Formula  Symmetry  Case  Theory  Remark  Top optical phonon [cm-1]  experiment
Ag2CdGeSe3Te  Cm  -0.8% biaxial strain in the (010) plane  r2SCAN meta-GGA  without LO-TO splitting  263  -
rhombohedral Sb$_2$S$_2$Se  R$\bar{3}$m  -2.25% biaxial strain in the (0001) plane, other dimensions held  r2SCAN+D3(BJ)  without LO-TO splitting  299  -
rhombohedral MgHg$_3$SeTe$_3$  R3m  -  PET-MAD-S 1.6 (machine-learned potential)  without LO-TO splitting  262  -
Y3PtZn2  P-3m1  -  PET-OMat-S (machine-learned potential)  without LO-TO splitting  166  -
Pt5Al  P-62m  on the lattice of Pt5In  DFT (PBEsol)  without LO-TO splitting  181  -
Be2SnGeP4  I-4  -1.5% biaxial strain in the (001) plane  HSE06 hybrid DFT  without LO-TO splitting  627  -
orthorhombic Ga$_2$AlNSb$_2$  Imm2  -  DFT (PBEsol)  without LO-TO splitting  530  -
SiSeH2  Cm  -  rVV10  without LO-TO splitting  4250  -
tetragonal RbMgH$_2$F  P4/mmm  +2.25% uniaxial strain along [110], other dimensions held  PBEsol+D4  without LO-TO splitting  1071  -
orthorhombic Cd$_2$OSe  Pnma  -  r2SCAN meta-GGA  without LO-TO splitting  484  -
cubic indium(III) phosphide  F$\bar{4}$3m  +2% biaxial strain in the (110) plane, other dimensions held  r2SCAN meta-GGA  without LO-TO splitting  283  unstrained InP (zincblende, F-43m): highest zone-centre phonon = 308.2 cm⁻¹ (4.2 K, quoted from earlier work)
trigonal In$_2$Ga$_2$As$_3$Sb  P3m1  -  GAM  without LO-TO splitting  229  -
cubic PdCu$_4$As  F$\bar{4}$3m  -  r2SCAN meta-GGA  without LO-TO splitting  353  -
rhombohedral Ti$_2$W$_3$  R$\bar{3}$m  +2% biaxial strain in the (0001) plane  EAM (force field)  without LO-TO splitting  288  -
orthorhombic Cd$_2$Hg$_2$ZnS$_5$  Imm2  -  PET-OMat-S (machine-learned potential)  without LO-TO splitting  281  -
tetragonal MoPtNi$_2$  I$\bar{4}$m2  -  SevenNet-0 (machine-learned potential)  doubtful: it relaxed to a cell whose proportions differ from the given one's by over 8%; without LO-TO splitting  193  -